* tetragonal tantalum phosphide in I41md: PET-MAD-S 1.6 (machine-learned potential) bulk modulus K 170 GPa; vs measured: bulk modulus 225 GPa (synchrotron XRD in a diamond anvil cell)
* Ge5SSe2Te2 in Cm: DFT (LDA) (remark: doubtful: the gap is so narrow that the bands may be inverted) hole effective mass (harmonic mean over directions) 0.074 m₀
* trigonal Bi2GeSb2Te7 in P3m1, neutral vacant antimony site (site 1 of 2), 36-atom supercell: rev-vdW-DF2 average outward displacement of the defect's nearest neighbors -0.076 Å, maximum host-atom displacement Δr_max 0.158 Å
* (10-10)-oriented trigonal C3HfTa2 surface in P-3m1, 11.1-Å-thick slab: DFT-PBE avg. NN distance r_NN 2.123 Å, film thickness measured between the outermost atomic centers 9.848 Å, min. internuclear distance 1.994 Å